| formula | space group | system | theory | remark | result | lab value |
|---|---|---|---|---|---|---|
| Na₂S | P6₃/mmc | - | r2SCAN | doubtful: it includes the strain energy of another functional's geometry | formation energy per atom -1.19 eV/atom | Na2S (cubic, Fm-3m): formation enthalpy -366.1 kJ/mol (298 K) |
| Hf2TaS3Se3 | P3m1 | - | PBE+D3(BJ) | - | density of states N(E) averaged over approximately EF ± 0.2 eV 0.290 states/eV per atom | - |
| spinel Ga₂MgO₄ | - | (001) biaxial strain, ε = +2% | PET-OMAD-S (machine-learned potential) | - | atomic volume 10.6 A^3/atom | - |
| TaPb₂YO₆ | Amm2 | - | r2SCAN+rVV10 | - | direction-averaged hole mass mh (harmonic mean) 0.682 m₀ | - |
| SiGe₁₁ | P3m1 | -1.5% uniaxial strain parallel to [112̄0] | Tersoff (force field) | - | strain energy Es 2.270 meV per atom; tension-positive uniaxial stress -2.151 GPa | - |
| Hf₂ScKO₆ | Amm2 | - | SCAN | - | theoretical band gap 3.90 eV | - |
| Al₂NP | P3m1 | (0001) biaxial strain, ε = -1.2% | PBEsol | doubtful: the k-mesh, or the interpolation on it, may be too coarse | unit cell dimension c 5.814 Å; shortest bond length from N to its first coordination sphere 1.899 Å | - |
| Co₄YLu | F4̄3m | - | PET-OMat-S (machine-learned potential) | - | lowest ω_opt(Γ) (< 0 if imaginary) 106.6 cm^-1 | - |
| Mn₃La₄Sb₈ | P4̄m2 | - | PBE | - | atomic volume 27.5 A^3/atom | - |
| Co₆ZrGe₆ | P6/mmm | (0001) biaxial strain, ε = +1% | PET-MAD-S 1.6 (machine-learned potential) | - | strain energy Es 2.615 meV per atom; avg. in-plane stress (+ = tension) 3.176 GPa | - |
| Cs2AuPCl6 | P4/mmm | - | PET-MAD-S 1.6 (machine-learned potential) | without LO-TO splitting | ω_max(Γ) 259 cm^-1 | - |
| Al₂FeB₆ | R3̄m | - | optB88-vdW | - | density of states N(E) averaged over approximately EF ± 0.2 eV 0.156 states/eV per atom; spin polarisation near the Fermi level 68.92 %; max. atomic spin moment ms 1.776 Bohr magnetons | - |
| TiZrO₄ | Cm | (010) biaxial strain, ε = -2.4% | PBEsol | - | atomic volume 12.9 A^3/atom | - |
| BiMg₂Br | R3̄m | - | MACE-MPA-0 (machine-learned potential) | - | elastic stiffness c11 38.52 GPa; elastic stiffness c12 35.31 GPa; elastic stiffness c13 24.42 GPa; elastic stiffness c33 52.09 GPa; elastic stiffness c44 2.72 GPa | - |
| AlBNP | P6̄m2 | +2% uniaxial strain parallel to [112̄0] | CHGNet 0.3.0+D3(BJ) (machine-learned potential) | - | strain energy Es 0.270 meV per atom; tension-positive uniaxial stress 2.920 GPa | - |
| PdMnF₄ | Cmmm | - | MACE-MPA-0 (machine-learned potential) | - | GH 28.81 GPa; Young's modulus (Voigt–Reuss–Hill average) 77.86 GPa | - |
| ScFeNd₂O₆ | P4/mmm | in the unit cell of La₂FeScO₆ | PBEsol | - | density of states N(E) averaged over approximately EF ± 0.2 eV 1.690 states/eV per atom; spin polarisation near the Fermi level 57.47 % | - |
| PbGaPt₆ | P4/mmm | (100) biaxial strain, ε = +1.5% | r2SCAN | - | unit cell dimension c 8.144 Å; mass density 18.48 g cm⁻³; average nearest-neighbor distance ⟨dNN⟩ 2.749 Å; shortest bond length from Pb to its first coordination sphere 2.827 Å; d_max from Pb to its first coordination shell 2.965 Å; ε⊥ (normal to the (100) plane) -2.003 % | - |
| GaIn₂ScO₆ | R3 | +2% uniaxial strain parallel to [11̄00] | GW (G0W0@PBE) | - | theoretical minimum direct band gap 3.949 eV | - |
| Ag₂BaAs₂ | I4/mmm | +4.5% uniaxial strain parallel to [100] | PBEsol | - | unit cell dimension c 10.88 Å; mass density 7.245 g cm⁻³; average nearest-neighbor distance ⟨dNN⟩ 2.807 Å; shortest bond length from As to its first coordination sphere 2.589 Å; d_max from As to its first coordination shell 2.741 Å; mean transverse normal strain -1.290 % | unstrained Ag2BaAs2 (I4/mmm): a = 4.603, c = 10.867 Å (295 K, diffraction) |
| Ge₃TiO₈ | C2/m | - | PBE | - | average electron effective mass 1.17 m₀ | - |
| Cd₂SSe | P3m1 | (0001) biaxial strain, ε = -3% | Stillinger-Weber (force field) | - | strain energy Es 19.44 meV per atom; avg. in-plane stress (+ = tension) -4.093 GPa | - |
| BiInSe2Te | - | sheet, +1% biaxial strain in its plane | PBEsol | doubtful | IP 5.80 eV | - |
| B1 TaC | - | (001) biaxial strain, ε = -2% | PBE | without LO-TO splitting | ω_max(Γ) 606 cm^-1 | - |